Simulation summary

We ran AM05 on chalcopyrite copper gallium ditelluride and found that its bulk modulus is 53 GPa. Experimentally, CuGaTe2 (I-42d) has a bulk modulus of 51.5 GPa (from speeds of sound).
We ran B3LYP on C40 NbSi2 [P6222] and found that its lattice constant a is 4.855 Å and its lattice constant c is 6.615 Å. Experimentally, it has a = 4.797 Å (hexagonal).